Computed values

SevenNet-0 (machine-learned potential) predicts that ordered In0.8Ga0.2As (space group Imm2, No. 44) has a formation energy of -0.25 eV/atom.
MACE-MPA-0+D3(BJ) (machine-learned potential) predicts that a neutral magnesium-site vacancy in MgZn2O3 (magnesium zinc oxide) (space group P21, No. 4) (24 atoms per supercell, pure elements as reference) has a formation energy of 7.60 eV.
DFT (r2SCAN) predicts that tantalum incorporated on the hafnium sublattice in C15 HfZn2 (12.5% Ta-doped) has a lattice constant a of 7.249 Å, a mean distance from the doped site to its 16 nearest neighbours of 3.016 Å and a change in volume per atom of -1.187 %.
DFT (PBEsol) gives CdTaVO6 (cadmium tantalum vanadium oxide) (space group Cm, No. 8) a mean electronic relative permittivity of 5.423 and a long-wavelength refractive index (mean over directions) of 2.329.
In the lab, CaGaGeH (P3m1) shows a = 4.151, c = 4.8 Å (diffraction). DFT (PBE) gives CaGaGeH (space group P3m1) a lattice constant a of 4.165 Å and a lattice constant c of 4.810 Å.
DFT (PBE) predicts that SnSiGe2 (space group Cm) has a lattice constant a of 13.79 Å, a lattice constant b of 4.161 Å, a lattice constant c of 7.248 Å, a density of 4.733 g/cm³, a mean distance to the nearest neighbour of 2.489 Å and a β of the conventional cell of 99.80 °.
DFT (PBEsol) gives a (11-20)-oriented surface of CdHgSSe (space group R3m, No. 160) (slab thickness = 6.4 Å) a computed smallest direct gap of 1.128 eV.
DFT (PBE) predicts that a (110)-oriented surface of NiCuAl intermetallic (space group F-43m, No. 216) (slab thickness = 3.9 Å) has a work function of 4.45 eV.